DFT results

AlB2-type ZrB2 (space group P6/mmm), +1% biaxial strain in the (10-10) plane by MS1 => mean atomic volume 10.4 Å³/atom [expt.: unstrained ZrB2 (P6/mmm): volume = 10.18 Å³/atom (diffraction)]
barium metaniobate (space group No. 12), -0.8% uniaxial strain along [001] by SevenNet-l3i5 (machine-learned potential) (remark: without LO-TO splitting) => highest-frequency Γ mode without LO–TO splitting 822 cm⁻¹
Hg3SeTe2 (space group No. 119) by PBEsol => lowest zone-centre optic mode frequency (negative when imaginary) 18.34 cm⁻¹
AgBaIrNi (space group No. 160) by r²SCAN => e-ph resistivity at room temperature (I ∥ ab) 16.75 μΩ-cm, phonon-limited resistivity along the c axis at room temperature 32.17 μΩ-cm, electron-phonon coupling parameter 0.145, mean free path of electrons at room temperature 20.26 nm
stannite Cu2SiTe4Zn, -1.5% uniaxial strain along [110] by GLLB-SC => calculated lowest direct band-gap energy E_dir 0.844 eV [expt.: unstrained Cu2SiTe4Zn (stannite, I-42m): band gap = 1.47 eV (300 K, direct)]
AgV (space group No. 129), at 16 GPa by HSE06 => electronic DOS in a window of about ±0.2 eV centered on the Fermi energy 0.596 states/eV per atom, average Fermi velocity 4.631 10⁵ m/s
ZrInSe (space group P4/nmm) by LDA => ΔH_f -0.87 eV atom⁻¹
AlMg3Y3Zn2 (space group No. 189) by AM05 (remark: doubtful: it relaxed to a cell whose proportions differ from the given one's by over 8%) => mean atomic volume 22.3 Å³/atom
SrRh2P2 (space group I4/mmm) by PET-OMAD-S (machine-learned potential) (remark: without LO-TO splitting) => highest-frequency Γ mode without LO–TO splitting 364 cm⁻¹
alpha-O4SnW, +0.75% biaxial strain in the (100) plane by HSE06 (remark: doubtful: two programs disagree under PBEsol) => calculated lowest direct band-gap energy E_dir 2.471 eV [expt.: unstrained O4SnW (β, P213): band gap = 2.7 eV (approximate)]
FrK2F3 (space group P-3m1), +2.4% uniaxial strain along [0001], other dimensions held by r²SCAN => static dielectric constant 7.6
Ag2CuPt3 (space group No. 164) by r²SCAN+SOC (remark: doubtful: it includes the strain energy of another functional's geometry) => ΔH_f -0.10 eV atom⁻¹